crystal & symmetry & method & r2SCAN band gap without spin-orbit coupling [eV] & experiment \\
\hline
Ba$_{3}$SrTa$_{2}$O$_{9}$ & P6$_{3}$/m, #176 & r2SCAN & 4.67 & - \\
C18H10F8 & P-1 & r2SCAN & 2.14 & - \\
MgZnGeO4 & P4122 & r2SCAN & 2.93 & - \\
NaMg$_{4}$As$_{3}$ & R-3m, #166 & r2SCAN & 1.47 & - \\
MgPb$_{2}$As$_{2}$ & Cmc2$_{1}$, #36 & r2SCAN & 0.25 & - \\
CsTl$_{2}$SrCl$_{5}$ & Immm, #71 & r2SCAN & 4.58 & - \\
CaSb2H2F14 & P21/c & r2SCAN & 6.03 & - \\
C12H13Br2OP & Cc & r2SCAN & 3.69 & - \\
ZnO (zinc(II) oxide) & Pm-3n, #223 & r2SCAN & 1.38 & ZnO (phase not stated): band gap 3.37 eV (intrinsic ZnO) \\
Cs$_{2}$CdBr$_{3}$Cl & Immm, #71 & r2SCAN & 3.20 & - \\
hcp xenon & - & r2SCAN & 6.96 & Xe (Fm-3m): band gap 9.3 eV (exciton series limit in absorption and reflection) \\
C$_{26}$H$_{20}$N$_{2}$O$_{2}$S$_{4}$ & P-1, #2 & r2SCAN & 1.00 & - \\
AgPO$_{3}$ (silver metaphosphate) & P2$_{1}$/c, #14 & r2SCAN & 2.46 & - \\
Rh2S3 & Pbcn & r2SCAN & 0.46 & band gap 0.8 eV (orthorhombic, thermal gap) \\
CaCeAg$_{2}$Cl$_{8}$ & P2/m, #10 & r2SCAN & 0.35 & - \\
Y$_{10}$Ta$_{4}$O$_{25}$ & Pm, #6 & r2SCAN & 3.84 & - \\
SnP$_{3}$O$_{9}$ & P312, #149 & r2SCAN & 3.81 & - \\
C$_{13}$H$_{13}$FN$_{2}$O$_{3}$ & P-1, #2 & r2SCAN & 2.57 & - \\
MgSnGeO5 & C2/c & r2SCAN & 2.88 & - \\
K$_{4}$UO$_{5}$ & P-1, #2 & r2SCAN & 2.41 & - \\
Li$_{3}$FeCuH$_{6}$ & R-3m, #166 & r2SCAN & 1.51 & - \\
Tl$_{2}$ThSnS$_{4}$ & P2/m, #10 & r2SCAN & 1.07 & - \\
CaY$_{2}$Se$_{4}$ & Pnma, #62 & r2SCAN & 1.54 & - \\
Fr$_{2}$NaLaCl$_{6}$ & Fm-3m, #225 & r2SCAN & 5.35 & - \\
Sr$_{3}$Ta$_{2}$O$_{8}$ & C2/c, #15 & r2SCAN & 4.46 & - \\
SrNbO2N & Ima2 & r2SCAN & 0.86 & SrNbO2N (perovskite, I4/mcm): band gap 1.8 eV (powder, UV-vis diffuse reflectance spectroscopy) \\
Ag$_{8}$TiS$_{6}$ & Pmn2$_{1}$, #31 & r2SCAN & 1.15 & - \\
(C$_{8}$H$_{6}$O$_{4}$)(C$_{4}$H$_{4}$N$_{2}$) & P-1, #2 & r2SCAN & 3.03 & - \\
ZrP$_{2}$O$_{7}$ (zirconium diphosphate) & P2$_{1}$/c, #14 & r2SCAN & 5.15 & - \\
BaGeO3 & P-62m & r2SCAN & 3.93 & - \\
Ac$_{2}$P$_{3}$N$_{7}$ & C2/c, #15 & r2SCAN & 3.45 & - \\
CdCl2-type cadmium(II) bromide & - & r2SCAN & 3.45 & band gap 4.47 eV \\